RbCrO3Cl (P21/c): calculated and measured properties

### Volume
| source | value | notes |
|---|---|---|
| lab | 20.33 Å³/atom | diffraction |
| DFT (r2SCAN) | 20.37 Å³/atom | calculated |